DFT results

compound  symmetry  theory  calculated band gap [eV]  expt.
ScPb2NbO6 (scandium lead niobium oxide)  No. 38  LDA  2.73  ScPb2NbO6 (alloy, Pm-3m): band gap = 3.2 eV (optical absorption edge)